DFT results

| Formula | Space group | Case | Theory | Result |
|---|---|---|---|---|
| Ba1 In2 O6 Ru1 | P$\bar{1}$, #2 | - | r2SCAN meta-GGA | mass per unit volume 6.98 g/cm3; formation energy ΔE$_{cp}$ relative to the most competing phases 81 meV per atom; energy of cohesion 4.89 eV atom⁻¹ |
| As4 Ga1 In1 Mn3 | P3m1, #156 | - | r²SCAN+rVV10 | enthalpy of formation -0.24 eV atom⁻¹ |
| B2 Fe2 Mn1 | Cmmm, #65 | (041) surface | r2SCAN meta-GGA | surface energy 2.70 J m⁻² |
| La2CoSb3 | P4/nmm | - | r²SCAN+rVV10 | mass per unit volume 7.04 g/cm3; formation energy ΔE$_{cp}$ relative to the most competing phases 80 meV per atom; energy of cohesion 4.61 eV atom⁻¹; N(E$_{F}$) 0.38 per eV per atom |
| Ce1 Hg1 O3 Rb1 | C2/m, #12 | - | r2SCAN meta-GGA | mass per unit volume 5.87 g/cm3; formation energy ΔE$_{cp}$ relative to the most competing phases 138 meV per atom; energy of cohesion 4.49 eV atom⁻¹ |
| Fe11 O20 Ti4 | C2/c, #15 | - | r²SCAN+U | atomic volume 11.1 A^3/atom |
| Sr2LaCoO5 | Fmmm | - | r²SCAN+U | atomic volume 14.7 A^3/atom |
| PtIrBr7 | Cmc21 | no spin | r²SCAN+rVV10 | mass per unit volume 6.47 g/cm3; energy of cohesion 3.02 eV atom⁻¹ |
| W3Mo3Co4Be2C2 | F-43m | - | r2SCAN meta-GGA | largest atomic magnetic moment 1.71 μB; volume magnetization μ$_{0M}$ 0.00 T; abs((N_↑ − N_↓)/(N_↑ + N_↓)) at E$_{F}$ 3 %; E(lowest non-FM order) − E(FM) -13 meV per magnetic atom |
| Co14 Ni1 | P4$_{2}$/mnm, #136 | - | r2SCAN meta-GGA | net spin moment 1.78 μ_B/atom |
| millerite (nickel monosulfide) | R3m, #160 | - | derived from a Pourbaix diagram (r²SCAN, with tabulated energies of ions and oxides) | largest thermodynamic driving force for aqueous decomposition at pH 14 over the −0.2 to 0.2 V potential window, normalized per Ni atom 0.51 eV |
| Fe1 Mn1 Te2 | Pmma, #51 | - | r²SCAN+rVV10 | atomic volume 22.8 A^3/atom |
| rutile-type tantalum dioxide | - | - | r2SCAN meta-GGA | bulk modulus K 274 GPa |
| Ni3 Pd4 | I4/mmm, #139 | (107) surface | r2SCAN meta-GGA | electron work function 4.75 eV |
| Ge1 In2 S5 | Imm2, #44 | - | r²SCAN+rVV10 | net spin moment 0.00 μ_B/atom |
| BiIr2O7 | P21/c | - | r²SCAN+rVV10 | atomic volume 11.6 A^3/atom |
| La2 O14 Pb1 Th1 W4 | C2/m, #12 | - | r²SCAN+U | atomic volume 13.7 A^3/atom |
| Nb3 U1 | P2$_{1}$/m, #11 | - | r2SCAN meta-GGA | atomic volume 18.6 A^3/atom |
| Co3 Na1 O12 Ru4 | Im$\bar{3}$, #204 | - | r2SCAN meta-GGA | net spin moment 0.00 μ_B/atom |
| O10 Sb2 Zr3 | Pc, #7 | - | r2SCAN meta-GGA | net spin moment 0.00 μ_B/atom |
| Ba1 Cu2 O4 Sr1 | P4$_{2}$/nnm, #134 | - | r²SCAN+U | atomic volume 14.4 A^3/atom |
| Be32 Co3 Fe12 Nb1 | I$\bar{4}$m2, #119 | - | r2SCAN meta-GGA | theoretical E$_{g}$ 0.00 eV |
| Fe4Rh3Ir9 | Pm-3m | - | r2SCAN meta-GGA | bulk modulus K 289 GPa |
| Be1 Lu2 O4 | I4/mmm, #139 | - | r2SCAN meta-GGA | mass per unit volume 10.19 g/cm3; formation energy ΔE$_{cp}$ relative to the most competing phases 209 meV per atom; energy of cohesion 6.80 eV atom⁻¹ |